DFT results

formula & symmetry & method & cell volume per atom [Å³/atom] & experimental value \\
\hline
kagome Fe3Sn2 & #166 & r²SCANh & 17 & - \\
brownmillerite-type Sr2Co2O5 & #46 & vdW-DF2 & 14 & volume = 13.36 Å³/atom (diffraction) \\